Computed values

## Ge<sub>2</sub>N<sub>2</sub>O [Cmc2<sub>1</sub>, No. 36]
r²SCAN results
lattice parameter a: 9.330 Å
lattice parameter b: 5.775 Å
c: 5.124 Å
mass density: 4.554 g/cm3
mean NN distance: 1.784 Å
mean bond length at the Ge site for 4-fold coordination: 1.811 Å
lab value: a = 9.312, b = 5.755, c = 5.105 Å (time-of-flight neutron diffraction, on the paper's own axes)

## AgTaW<sub>2</sub>Mo<sub>4</sub> [P4/mmm, No. 123]
GGA-PBEsol results
DOS within ~0.2 eV of E<sub>F</sub>: 0.697 states/eV per atom
arithmetic mean of the Voigt and Reuss shear moduli: 94.92 GPa
VRH Young's modulus: 253.7 GPa
stiffness matrix element C11: 406.0 GPa
stiffness matrix element C12: 171.0 GPa
stiffness matrix element C13: 205.1 GPa

## CaYZn2Ge2 [P-3m1]
PET-OMat-S (machine-learned potential) results
arithmetic mean of the Voigt and Reuss shear moduli: 43.13 GPa
VRH Young's modulus: 104.5 GPa
stiffness matrix element C11: 155.2 GPa
stiffness matrix element C12: 37.05 GPa
stiffness matrix element C13: 34.07 GPa
stiffness matrix element C33: 66.86 GPa

## AgAuSn<sub>2</sub> [P4/mmm, No. 123]
PET-OMat-S (machine-learned potential) results
stiffness matrix element C11: 55.07 GPa
stiffness matrix element C12: 55.29 GPa
stiffness matrix element C13: 54.85 GPa
stiffness matrix element C33: 79.80 GPa
stiffness matrix element C44: 2.95 GPa